α-MnSO4 by r2SCAN+U, Reuss's bound at 300 K → Reuss bulk modulus at 300 K by r2SCAN+U 61 GPa
SrSm2BeO5 (P2221) by HSE06 hybrid DFT → formation energy -3.20 eV/atom
RbLi3TiS4 (P2) by r2SCANh → calculated least direct gap 3.50 eV, density 2.01 g/cm³, energy above competing phases 30 meV/atom
marcasite-type RuP2 by DFT (PBE) → volume 14.7 Å³/atom [lab value: volume 14.42 Å³/atom (diffraction)]
Pa2VS5 (C2/c) by r2SCAN meta-GGA → magnetic moment 0.00 μB/atom
Ba4CaCdBi4 (I222) by DD-RSH-CAM with spin-orbit coupling → calculated excess of the least direct gap over the band gap by DD-RSH-CAM 0.13 eV
VFeP (Pnma) by DFT (PBE) → density 6.67 g/cm³, energy above competing phases -181 meV/atom, cohesive energy 5.42 eV/atom, states at Fermi level 0.42 per eV per atom
KYBe2F8 (I-4m2) by HSE06 hybrid DFT → magnetic moment 0.00 μB/atom